Calculated properties

| compound | symmetry | case | experimental value | functional | remark | result |
|---|---|---|---|---|---|---|
| Sc4AsS4 | C2/m | - | - | PET-OMAD-S (machine-learned potential) | - | Hill shear modulus 45.36 GPa; VRH-averaged elastic modulus E 111.4 GPa; ν (Hill average) 0.228; speed of sound (longitudinal, polycrystalline) 5.997 km/s; transverse elastic wave velocity in the polycrystal 3.560 km/s; ΘD (elastic) 434.2 K |
| niobium monoxide | Pm-3m | +6.75% shear, axes [001] and [110] | unstrained NbO (Pm-3m): band gap 0 eV (a metal, no gap) | OFR2 | - | calculated energy gap 0.00 eV |
| SnBi2ZrO6 | R3 | +4.5% shear strain between [0001] and [1-100] | - | DFT (PBEsol) | - | strain energy per atom 2.214 meV per atom; shearing stress (τ) 1.043 GPa |
| Sn2Ge4SeTe5 | C2/m | - | - | SevenNet-0 (machine-learned potential) | - | formation energy -0.19 eV atom⁻¹ |
| Al3Ag4MgCa2 | P-4m2 | - | - | hybrid DFT (HSE06) | without LO-TO splitting | top zone-centre optical mode 273 cm^-1 |
| MnMgO2 | P2_1/m | - | - | DFT (r2SCAN) | - | calculated energy gap 2.35 eV |
| CaH2 | Fm-3m | +1% biaxial strain in the (001) plane | - | BLYP+D3 | - | strain energy per atom 0.776 meV per atom; average of the two in-plane principal stresses (tension taken as positive) 0.939 GPa |
| cubic BaZrO3 | Pm-3m | - | smallest direct gap 4.89 eV (cubic perovskite, UV-visible transmittance) | hybrid DFT (HSE06) | - | calculated direct band gap 5.017 eV |
| TaPb2 | Fddd | - | - | DFT (PBEsol) | - | density of states within about 0.4 eV of the Fermi energy 0.535 states/eV per atom |
| LaN2 | Fm-3m | - | - | AM05 | - | density of states within about 0.2 eV of the Fermi energy 1.368 states/eV per atom; average electron speed at the Fermi level 3.051 10⁵ m/s |
| PdTa | R-3m | - | - | DFT (PBEsol) | - | speed of sound (longitudinal, polycrystalline) 4.590 km/s; transverse elastic wave velocity in the polycrystal 2.228 km/s; ΘD (elastic) 295.7 K |
| HgAuY4 | P4/mmm | - | - | DFT (r2SCAN) | - | calculated energy gap 0.00 eV |
| AlH3 | R-3c | at 15 GPa | AlH3 (R-3c) at ambient pressure: optical gap 3.72 eV (powder, UV-vis diffuse reflectance absorption edge) | GW (G0W0@PBEsol) | - | calculated direct band gap 5.250 eV |
| GaCoKF6 | P312 | - | - | DFT (r2SCAN) | - | net spin moment 0.33 μB per atom |
| Co3Ta | I4/mmm | - | - | AM05 | - | density of states within about 0.2 eV of the Fermi energy 1.270 states/eV per atom |
| PtTiSr2O6 | P4/mcc | - | - | DFT (r2SCAN) | - | density ρ 6.979 g/cm³; mean nearest-neighbour distance 2.094 Å; lattice constant a 5.519 Å; cell parameter along the c axis 8.034 Å |
| Ni3PtFe2V2 | I4mm | - | - | DFT (PBEsol) | - | average volume per atom 11.7 Å³ per atom |
| PdTiS2 | P-6m2 | - | - | r2SCAN+rVV10 | - | density of states within about 0.2 eV of the Fermi energy 0.831 states/eV per atom; average electron speed at the Fermi level 2.426 10⁵ m/s |
| C5FeO5 | C2/c | at 3 gigapascals | - | HSE06+D3 | doubtful | hole eff. mass (directional harmonic avg.) 5.048 m0 |
| Au4Nb3 | I4/mmm | - | - | MACE-MPA-0 (machine-learned potential) | - | formation energy -0.07 eV atom⁻¹ |
| ψ-In2Au3 | - | - | - | DFT (r2SCAN) | - | density of states within about 0.2 eV of the Fermi energy 0.257 states/eV per atom |
| Pb2SeTe | P3m1 | - | - | MACE-MPA-0 (machine-learned potential) | - | elastic stiffness constant C11 29.12 GPa; elastic stiffness constant C12 34.58 GPa; elastic stiffness constant C13 11.54 GPa; elastic stiffness constant C33 45.71 GPa; elastic stiffness constant C44 6.29 GPa |
| La4Au3Cu | Pmm2 | - | - | DFT (r2SCAN) | - | density of states within about 0.2 eV of the Fermi energy 0.716 states/eV per atom |
| CoNi4La2Si3 | P-4m2 | +1.8% shear, axes [100] and [001] | - | DFT (PBEsol) | - | net spin moment 0.21 μB per atom |